Computed values

r2SCAN+U+rVV10 run on FeCrBr₄ in P2₁2₁2 finished: magnetic moment = 0.00 μ_B/atom
r2SCAN+rVV10 run on Al₃RhO₆ in R3̄, treated as non-magnetic finished: mean atomic volume = 9.0 Å³/atom
r2SCAN run on Ho₃HfN₄ in Pm3̄m finished: mean atomic volume = 13.4 Å³/atom
r2SCAN+U run on NiFeF₆ in P2₁/c finished: ΔH_f = -2.22 eV/atom
HSEsol run on Rb₂CuGaBr₆ in Fm3̄m finished: calculated direct band gap = 0.31 eV, density = 4.69 g/cm^3, formation energy with respect to competing phases = 105 meV/atom
r2SCAN run on TiNbCN in R3m finished: density = 6.64 g/cm^3, formation energy with respect to competing phases = 74 meV/atom, cohesive energy E_c = 7.10 eV/atom, N(E_F) = 0.33 per eV per atom
r2SCAN+U run on CaLa₂CoO₆ in R3̄ (remark: the magnetic order is undecided) finished: magnetic moment = 0.10 μ_B/atom
r2SCAN run on K₃FeO₄ in Fmm2 (remark: the crystal is unstable) finished: energy cost of O₂ loss = 2.09 eV per molecule
DD-r2SCANH with spin-orbit coupling run on Cs2NaP7 in P1 finished: calculated energy gap = 3.80 eV
r2SCAN+rVV10 run on Zn2P2S6 in P-1 finished: exfoliation energy (E_exf) = 15.7 meV Å⁻²
r2SCAN run on LaTiOsO₆ in P312 finished: mean atomic volume = 13.4 Å³/atom
r2SCAN run on YScH₃ in Fd3̄m finished: ΔH_f = -0.65 eV/atom
r2SCAN run on ZrTc₂ in Fd3̄m finished: mean atomic volume = 17.0 Å³/atom; vs experimental value: ZrTc2 (P63/mmc): volume = 17.01 Å³/atom (diffraction)
HSE06 run on LiYO2 in R-3m finished: ΔH_f = -2.93 eV/atom
DD-RSH-CAM with spin-orbit coupling run on CsCl-type TlBr finished: calculated difference between the lowest direct and fundamental band gaps (E_dir − E_g) in DD-RSH-CAM = 0.44 eV
r2SCAN run on Gd₂Ni₁₇ in R3̄m finished: maximum atomic magnetic moment μ_max = 7.12 μB, magnetization = 0.26 T, absolute spin polarisation at the Fermi level = 72 %, energy of the lowest non-ferromagnetic order relative to the ferromagnetic state = -7 meV per magnetic atom; vs experimental value: Gd2Ni17 (P63/mmc): saturation moment per atom = 0.463 μB
r2SCAN run on Li₄Cu₇S₇ in P3m1 finished: mean atomic volume = 15.5 Å³/atom
r2SCAN run on Bi₂Mn₅O₁₂ in R3̄ (remark: the magnetic order is undecided) finished: magnetic moment = 0.37 μ_B/atom
r2SCAN run on Ta₃Cr₃SiP₂ in P6̄2m finished: density = 10.91 g/cm^3, formation energy with respect to competing phases = 21 meV/atom, cohesive energy E_c = 5.67 eV/atom, N(E_F) = 0.21 per eV per atom
r2SCAN+rVV10 run on RbAuTiTe₃ in P2₁/m finished: bulk modulus K = 30 GPa
LAK run on Sr₂MgP₂ in Cmc2₁ finished: calculated direct band gap = 2.11 eV
PBE run on LiReO₄ in P6₄22 finished: magnetic moment = 0.00 μ_B/atom
r2SCAN+rVV10 run on NbOCl₃ in P4̄2₁m finished: density = 3.14 g/cm^3, cohesive energy E_c = 4.69 eV/atom; vs experimental value: NbOCl3 (P42/mnm): density = 3.05 g/cm³
r2SCAN run on AgBiCr₂O₈ in I4̄ finished: density = 6.10 g/cm^3, formation energy with respect to competing phases = -21 meV/atom, cohesive energy E_c = 4.44 eV/atom
r2SCAN run on RbFeF₃ in Pm3̄m finished: mean atomic volume = 14.4 Å³/atom
r2SCAN+U run on Li4Ti3O8 in C2 finished: density = 3.51 g/cm^3, formation energy with respect to competing phases = 44 meV/atom
r2SCAN run on BaAgTiRuO₆ in P4mm finished: maximum atomic magnetic moment μ_max = 1.25 μB, magnetization = 0.00 T
r2SCAN+U run on Cs₃NiSiO₅ in P2₁ (remark: the magnetic order is undecided) finished: magnetic moment = 0.10 μ_B/atom
HSE06 run on Mg₂HgZnPo₄ in Pmn2₁ finished: calculated direct band gap = 0.69 eV
DD-r2SCANH with spin-orbit coupling run on CsRbCl₂ in P4/mmm finished: smallest vertical gap relative to the band gap E_g, both from DD-r2SCANH = 0.00 eV
r2SCAN+U run on CrF₃ in Imma finished: density = 3.62 g/cm^3, formation energy with respect to competing phases = 12 meV/atom; vs experimental value: CrF3 (R-3c): density = 3.78 g/cm³
PBE run on Mn5Fe3As4 in P-42m finished: density = 7.57 g/cm^3, formation energy with respect to competing phases = 26 meV/atom, cohesive energy E_c = 4.00 eV/atom, N(E_F) = 0.53 per eV per atom